First-principles data

[r²SCAN] Cd2ScSbO6 (P21/c): density = 6.79 g/cm³, energy above the convex hull of competing phases = -20 meV/atom, crystal binding energy relative to isolated atoms = 4.66 eV atom⁻¹
[r²SCAN] SnGe3 (P-4m2), dilute Mo solute: Mo solution enthalpy = 2.20 eV, enthalpy of dissolution per Mo atom at saturation = 2.64 eV, volume change per Mo solute atom = 2.0 Å³
[r2SCAN+D4] Pt3TiC32S16F48 (P-1): density = 2.82 g/cm³, energy above the convex hull of competing phases = 226 meV/atom
[r²SCAN] CuZn15Hf16O48 (P1): mean atomic volume = 11.7 Å^3/atom
[r2SCAN+rVV10] Na3InS3 (010) surface (C2/c): ionization potential = 4.83 eV
[r2SCAN+rVV10] SbAsSe3 (100) surface (Pnma): ionization potential = 5.29 eV
[r²SCAN] Mn5Si (100) surface (C2/m): surface energy σ = 1.67 J/m²
[r2SCAN+rVV10] chalcopyrite copper gallium ditelluride, no spin: density = 6.00 g/cm³, crystal binding energy relative to isolated atoms = 3.36 eV atom⁻¹; vs expt.: CuGaTe2 (I-42d): cohesive energy 3.239 eV per atom (heat of atomization); CuGaTe2 (chalcopyrite, I-42d): density 5.99 g/cm³
[r2SCAN+rVV10] plutonium(III) iodide (Cmcm) (remark: the magnetic order is undecided): net spin moment = 1.25 μB/atom
[r²SCAN] TlAg3Cu4Al8Te16 (I-4), (110) surface: surface energy σ = 0.37 J/m²
[r²SCAN] YWN2 (C2/m): E_form = -1.04 eV atom⁻¹
[r2SCAN+rVV10] Sc2RuRh (311) surface (Fm-3m): surface energy σ = 2.47 J/m²
[HSE06] GdNbO4 (I41/a): theoretical electronic band gap = 5.54 eV; vs expt.: GdNbO4 (C2/c): optical gap 4.93 eV (from a fit that allows for excitons, at an unstated temperature, by diffuse reflectance, on a powder)
[r²SCAN] Mg2Pt3Sn2 (01-15) surface (R3m): surface energy σ = 0.91 J/m²
[a calculation of effective masses (r2SCAN on HSE06's structure, without spin-orbit coupling)] In2SnO5 (Cmcm): VB1–VB2 splitting at the VBM = 0.17 eV
[r²SCAN] Ta3SiN (Cmcm): E_form = -0.84 eV atom⁻¹